Calculated properties

Compound & Symmetry & Case & Method & Theoretical minimum direct band gap [eV] & measured \\
\hline
trigonal W$_2$Se$_3$Te & P3m1 & - & HSE06 & 1.611 & - \\
monoclinic Sb$_2$As$_2$Se$_3$Te$_3$ & Pm & +2.4% strain along [100], no Poisson relaxation & HSE06@PBE & 0.674 & - \\
trigonal HfZrS$_4$ (hafnium zirconium sulfide) & P$\bar{3}$m1 & (0001)-plane biaxial strain: +4.5%, cell clamped out of plane & PBE+D3(BJ) & 1.261 & - \\
CdZn3O4 & P3m1 & on the lattice of MgZn3O4 & PBE & 0.296 & CdZn3O4 (alloy, P63mc): band gap 2.46 eV (film, near-band-edge luminescence) \\
cubic perovskite potassium niobate & - & in the unit cell of AgNbO$_3$ & PBE0 & 4.360 & - \\
ZnN4H8Br2 & C2/m & -1% biaxial strain in the (001) plane & HSE06@PBE & 5.864 & - \\
tetragonal CaBaZr$_2$O$_6$ (calcium barium zirconium oxide) & P4mm & - & WC & 3.280 & - \\
tetragonal Ba$_3$ZnP$_2$S & P4/mmm & - & LDA & 0.629 & - \\
trigonal Hf$_4$ZrSe$_{10}$ (hafnium zirconium selenide) & P$\bar{3}$m1 & - & HSE06@PBE & 2.153 & - \\
hexagonal In$_2$SbI & P6$_3$mc & - & HSE06 & 1.195 & - \\
trigonal CdZnS$_2$ (cadmium zinc sulfide) & P3m1 & under biaxial strain of +1% in the (10$\bar{1}$0) plane & SCAN & 1.673 & - \\
trigonal ZrSnS$_3$Se & P3m1 & uniaxially strained by -1.5% along [1$\bar{1}$00] & HSE06@PBE & 2.183 & - \\
GeSi2N4 & Imma & - & PBE0 & 3.990 & - \\
monoclinic Pb$_6$Zn$_2$S$_3$Se$_5$ & Pm & in the unit cell of Pb$_6$Cd$_2$S$_3$Se$_5$ & HSE06@PBE & 0.895 & - \\
gallium(II) sulfide (GaS) & - & ultrathin sheet & PBEsol+D3 & 3.043 & - \\
trigonal Sn$_2$GeSe$_6$ & P$\bar{3}$1m & (0001)-plane biaxial strain: +2.4%, cell clamped out of plane & r²SCAN0 & 2.186 & - \\